Calculated properties

Crystal & Space group & Case & Functional & Remark & Result & experiment \\
\hline
monoclinic Pt8Ge3Si5 & #6 & neutral point defect v_{Ge} (next to 1 Ge, 6 Pt and 1 Si), 32-atom supercell, elemental reference states & PBE & doubtful & energy of formation 0.59 eV & - \\
triclinic Sn2Hf2TeS3Se4 & #1 & - & PET-OMat-S (machine-learned potential) & - & isotropic aggregate V_S 1.100 km/s; Θ_D (elastic) 111.5 K & - \\
ScMnAu4 & C2/m & (010) surface, 5.4 Å film & PBE & - & near-Fermi-level density of states (DOS, window half-width ≈ 0.2 eV) 0.642 states/eV per atom; spin polarisation in the vicinity of the Fermi level -9.53 %; maximum atom-resolved spin moment 4.202 μ_B & - \\
GaSe & - & point defect I_{Se} in a sheet, 1-in-18 replacement & r2SCAN & doubtful & work function 3.74 eV & - \\
GaInS2 & - & neutral point defect v_{Ga} in a sheet, supercell size: 36 atoms & PBE & doubtful & M_tot per cell 0.494 μ_B; maximum atom-resolved spin moment 0.020 μ_B & - \\
hexagonal CuBa (10-10) & #194 & slab thickness = 3.9 Å & r2SCAN & - & calculated VBM–CBM gap 0.00 eV & - \\
orthorhombic NbTaN2 (100) & #44 & slab thickness = 5.8 Å & PBEsol & - & work function 4.81 eV & - \\
hexagonal MoW2NbS8 & #187 & neutral point defect v_{S} (site 2 of 4), 36-atom supercell, elemental reference states & SevenNet-l3i5 (machine-learned potential) & doubtful: it includes the strain energy of another functional's geometry & energy of formation 1.43 eV & - \\
monoclinic Al2GeSiO7 (010) & #8 & slab thickness = 7.8 Å & r2SCAN & - & E_vac − E_CBM 4.05 eV & - \\
MoVS4 & P-6m2 & As substituting for S (next to 3 V), 25% As & MS2 & - & near-Fermi-level density of states (DOS, window half-width ≈ 0.4 eV) 0.360 states/eV per atom; spin polarisation in the vicinity of the Fermi level 32.55 %; M_tot per cell 0.674 μ_B; maximum atom-resolved spin moment 0.661 μ_B & - \\
AuHf2 & - & slab cut parallel to the (110) plane, ca. 9 Å thick, outermost gold exchanged for copper & PBEsol & - & work function 3.77 eV & - \\
Ti2WAl9 & P4/mmm & Ge substituting for Al (site 3 of 4), 1 in 18 & PBEsol & - & near-Fermi-level density of states (DOS, window half-width ≈ 0.4 eV) 0.615 states/eV per atom & - \\
hexagonal Pt3Pa (0001) & #194 & slab thickness = 7.5 Å & PBEsol & - & work function 4.28 eV & - \\
monoclinic Al3Cu2Ni2 (001) & #12 & slab thickness = 17.6 Å & PBE & - & avg. NN distance r_NN 2.466 Å; vertical distance between the film's topmost and bottommost nuclei 16.10 Å; smallest interatomic separation 2.318 Å & - \\
monoclinic PbSeO3 & #11 & isolated sheet, N = 2 layers & HSE06@PBE & - & calculated VBM–CBM gap 4.41 eV & bulk PbSeO3 (P21/m): band gap 3.17 eV \\
zinc-blende ZnSe & - & - & PBEsol & - & cell volume per atom 22.4 Å³/atom & volume 22.76 Å³/atom (diffraction) \\
TiPtSi2 & Pmn21 & (100) surface, 4.0 Å film & PBEsol & - & surface formation energy 1.36 J m⁻² & - \\
trigonal Sc2TeSe & #156 & - & PBE+D3(BJ) & - & a-axis length 3.845 Å; lattice parameter c 22.37 Å & - \\
Mg3Sc & Imm2 & - & PBEsol & - & formation energy from the elements 0.02 eV/atom & - \\
rhombohedral NiCoSi4 & #166 & point defect Pt_{Co}, 1-in-4 replacement & r2SCAN & doubtful: it includes the strain energy of another functional's geometry & substitutional energy 0.47 eV & - \\
rhombohedral PdBeF6 (11-20) & #148 & slab thickness = 4.8 Å & LDA & doubtful: it includes the strain energy of another functional's geometry & surface formation energy 0.94 J m⁻² & - \\
hexagonal AlAg (11-20) & #187 & slab thickness = 7.3 Å & PBEsol & - & avg. NN distance r_NN 2.682 Å; vertical distance between the film's topmost and bottommost nuclei 5.689 Å; smallest interatomic separation 2.654 Å & - \\
orthorhombic Sn3Ni3Zr2Hf & #44 & - & PBEsol & doubtful & electron effective mass m* 0.55 mₑ & - \\
tetragonal TiSrO2Se & #99 & neutral point defect v_{O}, 30-atom supercell, elemental reference states & PBEsol & - & energy of formation 4.99 eV & - \\